Simulation summary

ZrNi7Si8 [Cmmm]
functional: PET-OMat-S (machine-learned potential)
volume per atom: 12 Å³ per atom

Ge2SiN4 [Pm, monoclinic]
functional: SevenNet-l3i5+D3(BJ) (machine-learned potential)
volume per atom: 12 Å³ per atom

Sn2GeSi5 [Cm, monoclinic]
functional: GGA-PBE
volume per atom: 24 Å³ per atom

C54 TiSi2 [Fddd, orthorhombic], -0.75% [100] uniaxial strain
functional: MACE-MPA-0 (machine-learned potential)
volume per atom: 14 Å³ per atom
observed: unstrained TiSi2 (Fddd): volume 14.14 Å³/atom (diffraction)

ZrNiGe2 [Pmn21], +2% biaxial strain in the (010) plane
functional: rSCAN
volume per atom: 17 Å³ per atom

W4S7Se [Pm, monoclinic], under biaxial strain of -0.8% in the (001) plane
functional: PBE+D3(BJ)
volume per atom: 17 Å³ per atom

rock-salt ZrN
functional: r²SCAN
volume per atom: 12 Å³ per atom
observed: volume 11.99 Å³/atom (diffraction)

TlMgCa6 [R-3m, rhombohedral], under biaxial strain of +1.5% in the (0001) plane
functional: r²SCAN
volume per atom: 35 Å³ per atom

tausonite (TiSrO3), under biaxial strain of -2% in the (111) plane
functional: LDA
volume per atom: 11 Å³ per atom
observed: unstrained TiSrO3 (Pm-3m): volume 11.91 Å³/atom (diffraction)

AlGaInP3 [P3m1, trigonal], under biaxial strain of -2% in the (0001) plane
functional: GFN1-xTB (tight binding)
volume per atom: 23 Å³ per atom

CsCl-type SnSb [Pm-3m, cubic]
functional: SCAN
volume per atom: 27 Å³ per atom
observed: SnSb (Fm-3m): volume 28.79 Å³/atom (diffraction)

NiCoFe2 [P4/mmm, tetragonal]
functional: PET-OMat-S (machine-learned potential)
remark: doubtful: it relaxed to a cell whose proportions differ from the given one's by over 8%
volume per atom: 11 Å³ per atom

MoPAs [Cm, monoclinic]
functional: SevenNet-0 (machine-learned potential)
volume per atom: 16 Å³ per atom

Mg2GeSiN4 [Pc, monoclinic], +2% [100] uniaxial strain
functional: LDA
volume per atom: 11 Å³ per atom

Sn3V10Si3 [P-62m, hexagonal]
functional: SevenNet-0 (machine-learned potential)
volume per atom: 15 Å³ per atom

Cr3TaCN3 [P3m1]
functional: r²SCAN
volume per atom: 9 Å³ per atom

TiO2 [P41212, tetragonal], P = 4.5 GPa
functional: GGA-PBE
volume per atom: 15 Å³ per atom
observed: TiO2 (P42/mnm) at ambient pressure: volume 10.39 Å³/atom (diffraction)

TaTiN2 [P3m1, trigonal], under biaxial strain of +1.6% in the (0001) plane
functional: GGA-PBEsol
volume per atom: 13 Å³ per atom

ZrSi3C2Ge2 [Cmm2, orthorhombic], P = 5 GPa
functional: r²SCAN
volume per atom: 15 Å³ per atom

CdSiN2 [P3m1, trigonal]
functional: GGA-PBEsol
volume per atom: 12 Å³ per atom

Mn3S2Se [I-4m2], no spin
functional: GGA-PBEsol
volume per atom: 16 Å³ per atom

Ti2ZrHfO8 [C222, orthorhombic], +0.8% [001] uniaxial strain
functional: MACE-MPA-0 (machine-learned potential)
volume per atom: 13 Å³ per atom

LaYO3 [C2/m], -3% biaxial strain in the (001) plane
functional: GGA-PBEsol
volume per atom: 14 Å³ per atom

In4Ga3N6As [R3m]
functional: PET-OMat-S (machine-learned potential)
volume per atom: 16 Å³ per atom